GeSbTe$_{3}$ (R$\bar{3}$) was studied in r2SCAN+D3(BJ), where its average volume per atom equals 33 Å^3/atom.
Within LDA, HgAl2SnO6 (R-3) is found to have an average volume per atom of 12 Å^3/atom.
Within EAM (force field), Mg6AgAl (I4/mmm) (remark: doubtful: it relaxed to a cell whose proportions differ from the given one's by over 8%) is found to have an average volume per atom of 21 Å^3/atom.
Within PET-MAD-S 1.6 (machine-learned potential), MgZrIrAl (F-43m) is found to have an average volume per atom of 17 Å^3/atom.
Within SevenNet-0 (machine-learned potential), Cd2Hg3S2Te3 (R3m) is found to have an average volume per atom of 32 Å^3/atom.
Within PBEsol, MgZr$_{2}$Mo (P4/mmm) is found to have an average volume per atom of 20 Å^3/atom.
Hf2TaMoSi2 (Pmc21) was studied in r2SCAN, where its average volume per atom equals 17 Å^3/atom.
Ag2ClBr (I-42d) was studied in PET-MAD-S 1.6 (machine-learned potential), where its average volume per atom equals 29 Å^3/atom.
As measured, YC2 (I4/mmm) has a volume of 13.95 Å³/atom (diffraction). tetragonal YC$_{2}$ (I4/mmm) was studied in r2SCAN, where its average volume per atom equals 14 Å^3/atom.
Ta$_{10}$CoIr (C2/m) was studied in SevenNet-l3i5 (machine-learned potential), where its average volume per atom equals 17 Å^3/atom.
Within r2SCAN, Zr$_{2}$TiNi (P4mm) is found to have an average volume per atom of 18 Å^3/atom.
Within PET-MAD-S 1.6 (machine-learned potential), CaPdSnGe (Cmc21) is found to have an average volume per atom of 21 Å^3/atom.
ScGe$_{2}$ (P2$_{1}$/m) was studied in PBEsol, where its average volume per atom equals 18 Å^3/atom.
Within r2SCAN, Sr$_{2}$ZnSb$_{2}$ (Cmc2$_{1}$) is found to have an average volume per atom of 32 Å^3/atom.
RbK2H2F (I4/mmm, #139) was studied in PBEsol, where its average volume per atom equals 22 Å^3/atom.
Experimentally, LaCuGa3 (I4mm) has a volume of 19.17 Å³/atom (293 K, diffraction). Within LDA, LaCuGa$_{3}$ (I4mm) is found to have an average volume per atom of 18 Å^3/atom.
Within r2SCAN, Ta$_{4}$PtNi (P4/mcc) is found to have an average volume per atom of 17 Å^3/atom.
GaSn2Bi (I-42d) was studied in BEEF-vdW, where its average volume per atom equals 36 Å^3/atom.
Within r2SCAN, In3Ti2SnO6 (C2/m) is found to have an average volume per atom of 15 Å^3/atom.
Within rev-vdW-DF2, PbBi$_{2}$Te$_{2}$Se$_{2}$ (P2/m) is found to have an average volume per atom of 32 Å^3/atom.
Within PBEsol, Rb$_{2}$LiCrI$_{6}$ (P$\bar{3}$m1) is found to have an average volume per atom of 37 Å^3/atom.
Within SevenNet-0 (machine-learned potential), PbSn$_{2}$HgTe$_{4}$ (Pmmm) is found to have an average volume per atom of 33 Å^3/atom.
Within PET-OMat-S (machine-learned potential), Cs2PtBi2 (Cmcm) is found to have an average volume per atom of 44 Å^3/atom.
LaRhPdIn$_{2}$ (P4/nmm) was studied in r2SCAN+rVV10, where its average volume per atom equals 22 Å^3/atom.